magnesium gallium selenide in C2/m by r²SCAN+rVV10 -> volume 25.1 A^3/atom
Al19Co8Li9 in P-31m by DFT (r2SCAN) -> volume 12.6 A^3/atom
ordered Ta0.6Nb0.4C in I4/mmm by DFT (r2SCAN) -> volume 11.2 A^3/atom
Ge9Sb2 in Pmma by DFT (r2SCAN) -> volume 25.6 A^3/atom
N3ScW in R3c by DFT (r2SCAN) -> volume 11.6 A^3/atom
α-bismuth niobate by hybrid DFT (HSE06) -> volume 14.0 A^3/atom [lab value: volume = 13.83 Å³/atom (diffraction)]
BaLaPt2Si6 in Amm2 by DFT (r2SCAN) -> volume 19.0 A^3/atom
SrLa4O2N3 in R-3m by r²SCAN+rVV10 -> volume 17.9 A^3/atom
C8Se8Zr13 in R-3m by DFT (r2SCAN) -> volume 17.6 A^3/atom
ordered W0.5Mo0.5B in I4_1md by DFT (LDA) -> volume 10.0 A^3/atom
Sr4Th3Sn2As8 in P-3m1 by HSEsol -> volume 28.2 A^3/atom
2H delafossite CoCuO2 by r²SCAN+U -> volume 9.8 A^3/atom [lab value: CoCuO2 (R-3m): volume = 10.05 Å³/atom (diffraction)]